Computed values

Within LDA, the (010) surface of Pb5SSe2Te2 [I4mm, no. 107] (9.3 Å film) is found to have an E_vac − E_VBM of 4.8 eV. Within PBEsol, Nb incorporated on the Ti sublattice (site 3 of 7) in Ti7Cu3Al4 [P4mm, no. 99] (14.3% Nb) is found to have a density of states within about 0.4 eV of the Fermi energy of 0.898 states/eV per atom. The (100) surface of Cu3Sn [I4/mmm] (5.7 Å film) was studied in HSE06 (remark: doubtful), where its density of states within about 0.2 eV of the Fermi energy equals 0.248 states/eV per atom. The (110) surface of Y4AgZn [P4/mmm, no. 123] (10.0 Å film) was studied in WC, where its density of states within about 0.2 eV of the Fermi energy equals 1.365 states/eV per atom. The (11-20) surface of W2RuIr4Cu [P3m1, no. 156] (6.8 Å film) was studied in PBEsol, where its vacuum work function equals 4.7 eV. CsAuSe2S [C2/c, no. 15] was studied in PBEsol, where its hole effective mass (harmonic mean over directions) equals 0.636 m_e, its VRH shear modulus G equals 5.88 GPa, its E_Hill equals 15.60 GPa, its Poisson's ratio ν_H in the Hill approximation equals 0.326 and its polycrystalline longitudinal sound velocity equals 1.979 km/s. Hf4ZrSTe9 [Cm] was studied in rVV10, where its formation energy equals -0.9 eV per atom. Within r2SCAN, an isolated sheet of PtTa2S6 [C2/m, no. 12] (1 layer) (remark: doubtful: it includes the strain energy of another functional's geometry) is found to have a formation energy of -1.0 eV per atom. Within HSE06, As incorporated on the Pd sublattice in A15 V3Pd (1 in 8) is found to have a density of states within about 0.4 eV of the Fermi energy of 0.681 states/eV per atom. P incorporated on the Se sublattice (site 5 of 7) in V2Sn2SSe7 [Cm, no. 8] (14.3% P) was studied in rVV10, where its density of states within about 0.4 eV of the Fermi energy equals 0.654 states/eV per atom, its spin polarisation of the electronic states near the Fermi level equals 13.40 %, its total magnetization of the cell equals 0.775 Bohr magnetons and its largest local magnetic moment (spin contribution) equals 0.969 Bohr magnetons. A (10-10) film of Cs2LaAgI6 (about 7 Å thick, with Cl for the outermost I) was studied in PBEsol+D3(BJ), where its calculated band gap equals 2.8 eV. Within r2SCAN, the (100) surface of CaPtCuGa2 [I-4m2] (4.1 Å film) is found to have a mean nearest-neighbor separation of 2.556 Å, an extent of the slab's atomic coordinates along the surface normal of 3.332 Å and a min. internuclear distance of 2.474 Å. The (11-20) surface of RbMgCrF6 [P312, no. 149] (10.5 Å film) was studied in r2SCAN, where its CBM depth below vacuum equals 4.3 eV. Within r2SCAN, SrCaRu2Pb4O12 [P-1, no. 2] is found to have a net spin moment of 0.2 μB/atom. Within vdW-DF2, Ta4V4Pd [Cm, no. 8] (remark: doubtful: it includes the strain energy of another functional's geometry) is found to have a ΔE_mix vs. I4/mmm Ta8Pd and I4/mmm V8Pd of 24.46 meV/atom. Within PBEsol, PrRh3B2 [P6/mmm, no. 191] (remark: doubtful: the k-mesh, or the interpolation on it, may be too coarse) is found to have a lattice parameter a of 5.419 Å and a cell length c of 3.065 Å. In the lab, it shows a = 5.468, c = 3.108 Å (hexagonal CeCo3B2-type, single crystal, 293 K, single-crystal XRD). Within r2SCAN, the (010) surface of SnBiSe3 [P21/m] (4.0 Å film) is found to have a mean nearest-neighbor separation of 2.625 Å, an extent of the slab's atomic coordinates along the surface normal of 2.841 Å and a min. internuclear distance of 2.595 Å. SnGe [P63/mmc] was studied in r2SCAN+SOC (remark: doubtful: it includes the strain energy of another functional's geometry), where its formation energy equals 0.0 eV per atom. A neutral Pd-site vacancy (12-fold site) in ScPd5Sb [P4/mmm, no. 123] (28-atom cell, from the pure elements) was studied in AM05 (remark: doubtful: it includes the strain energy of another functional's geometry), where its defect formation energy equals 2.4 eV. Within LDA, a neutral In-site vacancy (site 1 of 3) in In5P4As [C2/m, no. 12] (30-atom cell) is found to have a density of states within about 0.4 eV of the Fermi energy of 0.543 states/eV per atom. The (10-10) surface of Ca4Mg3 [R-3, no. 148] (8.6 Å film) was studied in HSEsol, where its density of states within about 0.2 eV of the Fermi energy equals 0.711 states/eV per atom. Within rev-vdW-DF2, IrPt2Al3 [Fmmm, no. 69] is found to have a density of states within about 0.4 eV of the Fermi energy of 0.221 states/eV per atom. SrBiSe2F [P4/nmm] was studied in PET-MAD-S 1.6+D3(BJ) (machine-learned potential) (remark: without LO-TO splitting), where its top zone-centre optical mode equals 322 1/cm. MgCuO2 [P4/mmm, no. 123] was studied in r2SCAN+D3(BJ) (remark: doubtful: it includes the strain energy of another functional's geometry), where its ΔE_mix vs. Fm-3m MgO and Fm-3m CuO equals -27.36 meV/atom.